HSE06 run on La2Pt2Al (space group Immm), on the lattice of La2Ni2Al (remark: without LO-TO splitting) finished: highest Γ-point phonon frequency = 315 cm-1
PBEsol run on rhombohedral AlGa₃InP₅ (space group R3m, no. 160), fixed InGa₃AlAs₅ cell (remark: without LO-TO splitting) finished: highest Γ-point phonon frequency = 391 cm-1
PBEsol run on tetragonal magnesium germanium phosphide (space group P4̄m2, no. 115) (remark: without LO-TO splitting) finished: highest Γ-point phonon frequency = 385 cm-1
optB88-vdW run on trigonal Pd₂Pt (space group P3̄m1, no. 164) (remark: without LO-TO splitting) finished: highest Γ-point phonon frequency = 194 cm-1
EAM (force field) run on L12 CuAu₃, under +2.4% shear between [110] and [001] (remark: without LO-TO splitting) finished: highest Γ-point phonon frequency = 176 cm-1
PET-OMAD-S+D3(BJ) (machine-learned potential) run on cubic LiNaSe (space group F4̄3m, no. 216) (remark: without LO-TO splitting) finished: highest Γ-point phonon frequency = 268 cm-1
r2SCAN run on tetragonal NiRh₂ScB (space group P4/mmm, no. 123), (110)-plane biaxial strain: +3%, cell clamped out of plane (remark: without LO-TO splitting) finished: highest Γ-point phonon frequency = 518 cm-1
r2SCAN+D3(BJ) run on orthorhombic silica (space group Ibam, no. 72), 6 GPa (remark: without LO-TO splitting) finished: highest Γ-point phonon frequency = 1073 cm-1; vs experiment: SiO2 (rutile (stishovite), P42/mnm) at ambient pressure: highest zone-centre phonon = 967 cm⁻¹ (Raman scattering)
r2SCAN+rVV10 run on monoclinic MoSnS₄ (space group Cm, no. 8) (remark: without LO-TO splitting) finished: highest Γ-point phonon frequency = 384 cm-1
r2SCAN run on monoclinic AgYO₂ (space group P2/m, no. 10) (remark: without LO-TO splitting) finished: highest Γ-point phonon frequency = 561 cm-1
PET-OMat-S (machine-learned potential) run on rhombohedral Pt₃Ru₂ (space group R3̄m, no. 166), (0001) biaxial strain, ε = +1.6% (remark: without LO-TO splitting) finished: highest Γ-point phonon frequency = 244 cm-1
PBEsol run on TiMoAlN (space group P-6m2) (remark: without LO-TO splitting) finished: highest Γ-point phonon frequency = 606 cm-1